Calculated properties

Formula; Symmetry; expt.; Method; B0 [GPa]
FeCo₇ intermetallic; #229; -; r2SCAN; 208
Ag2CdSiTe3Se; Cm; -; r2SCAN; 45
Mn₃Co₄Ga intermetallic; #166; -; r2SCAN; 174
MnFeNb4O12; P21212; -; r2SCAN+U; 152
Sc₂Mg intermetallic; #63; -; r2SCAN; 51
PbFCl-type GdOCl; -; -; r2SCAN+rVV10; 88
LiH3As2O7; C2/m; -; r2SCAN; 43
ordered Ba₀.₅Ca₀.₅CO₃; #11; bulk modulus = 57 GPa (barytocalcite, monoclinic, single crystal, 300 K, high-pressure single-crystal and powder XRD); r2SCAN; 63
LaCoGeN; #129; -; r2SCAN; 145
holmium copper germanide (Ho₃Cu₄Ge₄); #71; -; r2SCAN; 110
cesium copper oxide (CsCuO₂); #63; -; r2SCAN; 35
iron iridium oxide (FeIrO₄); #65; -; r2SCAN+U; 225